Calculated properties

## rhombohedral FeF3
PBE results
remark: doubtful
a: 5.419 Å
experiment: a = 5.205, c = 13.321 Å (VF3 type)

## SnGe7Se8 (Cm, No. 8), +2% [100] uniaxial strain
rev-vdW-DF2 results
a: 9.021 Å
b: 7.783 Å
lattice parameter c: 11.04 Å
density ρ: 5.395 g/cm^3
mean nearest-neighbor separation: 2.602 Å
min. Sn–1NN distance: 2.789 Å

## Sn4S5Se3 (Cm, No. 8), -1.5% [010] uniaxial strain
PBE+D3(BJ) results
a: 24.52 Å
b: 3.678 Å
lattice parameter c: 6.482 Å
density ρ: 5.132 g/cm^3
mean nearest-neighbor separation: 2.614 Å
min. Sn–1NN distance: 2.585 Å

## epsilon-Cu3Sn (Pmmn, No. 59), -0.75% (001) biaxial strain
LDA results
a: 4.177 Å
b: 5.346 Å
lattice parameter c: 4.786 Å
density ρ: 9.613 g/cm^3
mean nearest-neighbor separation: 2.562 Å
min. Cu–1NN distance: 2.530 Å
experiment: Cu3Sn (Pmmn): a = 4.32, b = 5.49, c = 4.74 Å (diffraction, on the paper's own axes); unstrained Cu3Sn (orthorhombic Cu3Ti type, Pmmn): density = 8.9 g/cm³

## TeSe3 (Cmmm, No. 65)
r²SCAN results
a: 5.667 Å
b: 8.312 Å
lattice parameter c: 4.208 Å
density ρ: 6.108 g/cm^3
mean nearest-neighbor separation: 2.834 Å

## W4S7Se (P3m1)
PBE+D3(BJ) results
a: 3.169 Å
lattice parameter c: 24.43 Å
density ρ: 8.121 g/cm^3
mean nearest-neighbor separation: 2.419 Å
min. S–1NN distance: 2.403 Å
maximum first-shell bond length around sulfur: 2.411 Å

## Zn4SSeTe2 (P3m1, No. 156)
PBE results
a: 4.170 Å
lattice parameter c: 13.63 Å
density ρ: 5.078 g/cm^3
mean nearest-neighbor separation: 2.507 Å

## AlB4N3P2 (Cm, No. 8)
r2SCAN+D3(BJ) results
a: 7.797 Å
b: 6.879 Å
lattice parameter c: 4.944 Å
density ρ: 2.296 g/cm^3
mean nearest-neighbor separation: 1.568 Å
∠(a, c) of the conventional cell: 108.2 degrees